Simulation summary

orthorhombic Ru5Ga3 [Cmmm], on the lattice of Ni5Ga3 | DFT (PBE) | mean distance to the nearest neighbour 2.497 Å | mean distance from the Ru site to its 12 nearest neighbours 2.577 Å
GeSi4C4Sn [Imm2], +3% biaxial strain in the (001) plane | DFT (PBEsol) | mean in-plane stress, positive in tension 6.351 GPa
tetragonal ordered Zr0.5Hf0.5O2 [P-4m2], +3.6% uniaxial strain along [110] | PET-OMat-S (machine-learned potential) | volume 12 Å³/atom
ZrGeSi2O8 [P2/m], +2% biaxial strain in the (100) plane, other dimensions held | r2SCAN meta-GGA | hole mass (harmonic mean over directions) 1.687 m_e
trigonal ScYN2 [P3m1] | GW (G0W0 from PBE) | computed band gap 2.2 eV
orthorhombic WSnO4 [Pnna], -1% biaxial strain in the (100) plane | DFT (PBEsol) | longest distance from Sn to its first shell of neighbours 2.354 Å | strain normal to the (100) plane 0.597 %
monoclinic HfTaMoC3 [C2/m] | DFT (PBE) | formation energy -0.5 eV/atom
orthorhombic HfTa [Cmmm] | DFT (PBE) | formation energy 0.2 eV/atom
1T-PtSe2 [P-3m1] | DFT-LDA | density of states within about 0.2 eV of the Fermi level 0.255 states/eV per atom
alpha-cristobalite AlPO4 | DFT (PBEsol) (remark: doubtful: it includes the strain energy of another functional's geometry) | formation energy -2.7 eV/atom [experiment: AlPO4 (phase not stated): formation enthalpy = -1733.8 kJ/mol (single crystal, 298 K)]
trigonal Ga3PAs2 [P3m1], at 6 GPa | DFT (PBE) | change in volume -7.362 %
trigonal InGaAlSb3 [P3m1], +0.5% biaxial strain in the (0001) plane | DFT (PBE) | lattice constant a 4.525 Å | lattice constant c 10.99 Å | density 4.915 g/cm³ | mean distance to the nearest neighbour 2.723 Å | shortest distance from Al to its first shell of neighbours 2.701 Å | longest distance from Al to its first shell of neighbours 2.743 Å
trigonal CuCdCrF6 [P-31c] | r2SCAN meta-GGA | magnetic moment 0.3 μB/atom
monoclinic ordered Ta1.5Nb0.5O5 [Pm], +4.5% shear strain between [100] and [001] | HSE06@PBE | computed smallest direct gap 4.654 eV
alpha-MgSO4 | r2SCAN+rVV10 | computed smallest direct gap 6.425 eV
MgSn2SSe2 [P-3m1] | PET-OMat-S (machine-learned potential) | elastic constant C44 35.76 GPa | Poisson's ratio (Hill average) 0.300 | longitudinal speed of sound in a polycrystal 4.223 km/s | transverse speed of sound in a polycrystal 2.256 km/s | elastic Debye temperature 257.5 K
cubic LiIn [Fd-3m] | LAK (remark: doubtful) | density of states within about 0.2 eV of the Fermi level 0.128 states/eV per atom
cubic La2CuVS6 [Fm-3m] | DFT (PBEsol) | volume 19 Å³/atom
InAlPSb [R3m] | DFT (PBEsol) | bulk modulus 59 GPa
rhombohedral B4C2Sn [R3m] | rev-vdW-DF2 | density 4.678 g/cm³ | mean distance to the nearest neighbour 1.760 Å | lattice constant a 2.781 Å | lattice constant c 29.56 Å | mean distance from the B site to its first shell of neighbours 1.724 Å
B1 MgTe, started as P3221 | AM05 | computed band gap 0.4 eV [experiment: MgTe (F-43m): band gap = 3.6 eV]
CuPt-type In0.5Al0.5P, +0.75% uniaxial strain along [11-20] | rev-vdW-DF2 | volume 24 Å³/atom
cubic perovskite CsCaCl3 [Pm-3m], -1.5% biaxial strain in the (110) plane | PET-MAD-S 1.6+D3(BJ) (machine-learned potential) | volume 30 Å³/atom
A15 Cr3Si | r2SCAN meta-GGA | lattice constant a 4.472 Å | density 6.833 g/cm³ | mean distance to the nearest neighbour 2.302 Å | shortest distance from Cr to its first shell of neighbours 2.236 Å | longest distance from Cr to its first shell of neighbours 2.739 Å [experiment: a = 4.56 Å (cubic), density = 6.52 g/cm³ (A15, pycnometric)]